Calculated properties

Formula  Space group  Case  Method  Remark  Result  observed
MgAl2S4  P-42m  -  PBEsol+D3(BJ)  -  V/N 21 Å³/atom  MgAl2S4 (Pnma): volume 19.10 Å³/atom (diffraction)
orthorhombic Ti₂CN  Pmma, No. 51  -  rMS-RPBEl  -  mean density of states in a window of roughly ±0.2 eV centred on E_F 0.413 states/eV per atom  -
Pb7S5Se2  R3m  -  HSE06  -  calculated direct band gap 2.159 eV  -
tetragonal AlSb₂O₄Br  P4/mmm, No. 123  -  vdW-DF  -  V/N 16 Å³/atom  -
trigonal In₂Ga₂As₃Sb  P3m1, No. 156  -  PET-OMat-S (machine-learned potential)  -  G_H 23.91 GPa; Young's modulus (Voigt–Reuss–Hill average) 61.31 GPa; C11 75.86 GPa; C12 32.14 GPa; C13 27.20 GPa; C33 98.99 GPa  -
stannite-type Cu₂ZnSnSe₄  -  (110) plane strained biaxially by -2%  LDA  -  V/N 22 Å³/atom  unstrained Cu2ZnSnSe4 (I-42m): volume 22.93 Å³/atom (diffraction)
monoclinic GaAlNP  Cc, No. 9  -  PBEsol on HSE06 bands + spin-orbit coupling  -  mean mobility of electrons over crystal directions at 300 K 441.1 cm² V⁻¹ s⁻¹; μ_h (300 K, directional average) 32.45 cm² V⁻¹ s⁻¹  -
orthorhombic hafnium titanium germanide HfTiGe  Ima2, No. 46  -  r2SCAN+rVV10  -  heat of formation -0.7 eV per atom  -
Ni2Zn2Ge  P-3m1  -  PET-OMat-S (machine-learned potential)  without LO-TO splitting  ω_max(Γ) 260 cm-1  -
tetragonal Rh-Pt-Sn compound RhPt₂Sn  P4/mmm, No. 123  +1.2% axial strain in the [110] direction  PBEsol  without LO-TO splitting  ω_max(Γ) 203 cm-1  -
orthorhombic ordered CdS₀.₆Te₀.₄  Imm2, No. 44  -  Stillinger-Weber (force field)  -  V/N 28 Å³/atom  -
rhombohedral GaAl₃P₂As₂  R3m, No. 160  -  PBEsol  without LO-TO splitting  ω_max(Γ) 441 cm-1  -
rhombohedral indium gallium aluminum nitride InGaAl₂N₄  R3̄m, No. 166  P = 20 GPa  WC  -  calculated direct band gap 2.933 eV  -
orthorhombic Bi₂O₂S  Fmmm, No. 69  -  LAK  -  V/N 19 Å³/atom  -
tetragonal La-In-Cd compound La₂InCd  P4/mmm, No. 123  -  HSE06  without LO-TO splitting  ω_max(Γ) 104 cm-1  -
orthorhombic Cu-Ni compound Cu₃Ni  Pmm2, No. 25  -  r2SCAN  -  mean density of states in a window of roughly ±0.2 eV centred on E_F 0.510 states/eV per atom; Fermi-surface average of v_F 4.708 10⁵ m/s; orientationally averaged unscreened plasma frequency 5.848 eV; direction-averaged ρλ 8.184 10⁻¹⁶ Ω m²  -
tetragonal beryllium mercury telluride BeHg₃Te₄  I4̄2m, No. 121  -  r2SCAN  without LO-TO splitting  ω_max(Γ) 411 cm-1  -
rhombohedral B₂AsSb  R3m, No. 160  -1.5% axial strain in the [11̄00] direction  r2SCAN  -  V/N 16 Å³/atom  -
monoclinic potassium palladium platinum telluride K₂Pd₂PtTe₄  C2/m, No. 12  -  r2SCAN+rVV10+SOC  -  electron effective mass m* 0.42 m_e  -
orthorhombic tantalum hydride TaH  Cccm, No. 66  -  PBEsol  -  heat of formation -0.2 eV per atom  -
monoclinic Ca₂Cu₄SeO₃  Cm, No. 8  -  HSE06  -  V/N 14 Å³/atom  -
orthorhombic Mg₂LiCuV₂O₈  Amm2, No. 38  -  LDA  -  calculated VBM–CBM gap 1.3 eV  -
tetragonal Ag-Rh compound Ag₂Rh₅  I4/mmm, No. 139  -  PBEsol  -  frequency of the lowest Γ-point optical mode (negative values denote imaginary frequencies) 70.13 cm-1  -
orthorhombic ordered Cd₀.₅Hg₀.₅Te  Pmc2₁, No. 26  -  r2SCAN  -  heat of formation -0.4 eV per atom  -
tetragonal lead aluminum sulfide PbAl₂S₄  I422, No. 97  -  PBEsol+SOC  -  Debye temperature from elastic constants 283.0 K  -
orthorhombic B₄AlSb₃As₂  Imm2, No. 44  -  r2SCAN  -  calculated VBM–CBM gap 0.0 eV  -
tetragonal hafnium gallium carbide Hf₆Ga₂C  P4/mmm, No. 123  -  MACE-MPA-0 (machine-learned potential)  -  frequency of the lowest Γ-point optical mode (negative values denote imaginary frequencies) 62.82 cm-1  -
tetragonal Ta-Ru-In compound TaRu₃In₂  P4/mmm, No. 123  -  r2SCAN  -  V/N 16 Å³/atom  -
Sc2SbSe  R-3m  -  LDA  -  Debye temperature from elastic constants 356.4 K  -
cubic titanium antimonide Ti₃Sb  Pm3̄n, No. 223  -  PET-MAD-S 1.6 (machine-learned potential)  without LO-TO splitting  ω_max(Γ) 303 cm-1  -
rhombohedral Sn₅SSe₂Te₂  R3m, No. 160  in the Ge₅SSe₂Te₂ lattice  HSE06  -  mean density of states in a window of roughly ±0.2 eV centred on E_F 0.109 states/eV per atom  -
monoclinic Nb-V-Al compound NbV₂Al₃  C2/m, No. 12  -  SCAN+rVV10  -  heat of formation -0.3 eV per atom  -